DFT results

* Ti3Pd5 (Ibam): DFT (r2SCAN) volume 15.2 Å³ per atom
* Cl6 Cs1 Ir1 Sr1 (#149): r2SCAN+rVV10 volume 33.8 Å³ per atom
* GeSe<sub>2</sub> (Ibam, orthorhombic): r2SCAN+rVV10 volume 29.0 Å³ per atom
* LaRh2B (P6222): DFT (r2SCAN) volume 16.6 Å³ per atom
* Ce1 Cs3 F9 K2 (#164): DFT (r2SCAN) volume 23.0 Å³ per atom
* Li<sub>2</sub>PrNpO<sub>2</sub>Se<sub>2</sub> (P4mm, tetragonal): DFT (r2SCAN) volume 18.3 Å³ per atom
* SrCrTeO6 (P312): DFT (r2SCAN) volume 13.6 Å³ per atom
* C<sub>28</sub>H<sub>24</sub>N<sub>2</sub>O<sub>4</sub>S<sub>2</sub> (P-1, triclinic): r2SCAN+rVV10 volume 9.9 Å³ per atom
* Ba<sub>3</sub>Au<sub>2</sub>In<sub>3</sub> (Cmcm, orthorhombic): DFT (r2SCAN) volume 32.5 Å³ per atom
* Tl2BiSbSe4 (Imma): r2SCAN+rVV10 volume 28.6 Å³ per atom
* Gd2GeB2O8 (Pbcn): DFT (r2SCAN) volume 10.7 Å³ per atom [experimental value: volume 10.67 Å³/atom (293 K, diffraction)]
* K2BiMoO4(PO4) (Ibca): DFT (r2SCAN) volume 16.7 Å³ per atom
* Ca2Sc3Sb4 (P21/c): r2SCAN+rVV10 volume 25.7 Å³ per atom
* As1 Br2 Th2 (#164): r2SCAN+rVV10 volume 30.3 Å³ per atom
* C<sub>22</sub>H<sub>20</sub>CoN<sub>6</sub>O<sub>10</sub> (P-1, triclinic): r2SCAN+rVV10 volume 9.3 Å³ per atom
* C26H32N2O2 (P1): r2SCAN+rVV10 volume 8.7 Å³ per atom
* Sc<sub>6</sub>Mg<sub>2</sub>CO (Fm-3m, cubic): DFT (r2SCAN) volume 18.8 Å³ per atom
* FePO<sub>4</sub>·2H<sub>2</sub>O (P2<sub>1</sub>/c, monoclinic): r2SCAN+U volume 9.5 Å³ per atom [experimental value: volume 9.36 Å³/atom (295 K, diffraction)]
* YCuMgSe<sub>3</sub> (Cmcm, orthorhombic): DFT (r2SCAN) volume 21.9 Å³ per atom
* La<sub>4</sub>ReBr<sub>5</sub> (C2/m, monoclinic): r2SCAN+rVV10 volume 34.2 Å³ per atom
* Ca<sub>3</sub>PdIn<sub>3</sub>Si<sub>2</sub> (P-62m, hexagonal): DFT (r2SCAN) volume 22.6 Å³ per atom
* Zn<sub>3</sub>GaAl<sub>12</sub> (P4/mmm, tetragonal): DFT (r2SCAN) volume 15.8 Å³ per atom
* ZrCrGe<sub>2</sub> (Pbam, orthorhombic): DFT (r2SCAN) volume 16.6 Å³ per atom
* ScMgInSn (Pmmm, orthorhombic): DFT (r2SCAN) volume 22.1 Å³ per atom